DFT results

Crystal; Space group; System; Functional; Remark; Highest-frequency Γ mode without LO–TO splitting [1/cm]; expt.
double perovskite Ba2YNbO6; -; uniaxially strained by +1% along [111], zero transverse strain; PBEsol; without LO-TO splitting; 794; unstrained Ba2YNbO6 (Fm-3m): highest zone-centre phonon = 806 cm⁻¹ (powder, Raman)
orthorhombic Zr5C4O; Immm, orthorhombic; -; SevenNet-0 (machine-learned potential); without LO-TO splitting; 578; -
rock-salt KBr; -; uniaxially strained by +3% along [111], zero transverse strain; PBEsol; without LO-TO splitting; 105; KBr (Fm-3m): highest zone-centre phonon = 115 cm⁻¹ (film, far-infrared transmission)
RuCu3Ga5; I-4m2; -; PET-OMat-S (machine-learned potential); without LO-TO splitting; 259; -